Calculated properties

## orthorhombic C₃MoNbTa (space group Imm2)
GGA-PBEsol results
crystallographic density Dx: 10.48 g/cm³
mean nearest-neighbor separation: 2.193 Å
lattice parameter a: 3.112 Å
lattice parameter b: 4.409 Å
c: 9.376 Å
average distance from the Mo site to its 6 nearest neighbors: 2.210 Å

## TaCo3 (space group P63/mmc), at 5 GPa
GGA-PBEsol results
cell volume per atom: 11 Å^3/atom
experiment: TaCo3 (Pm-3m) at ambient pressure: volume = 12.36 Å³/atom (diffraction)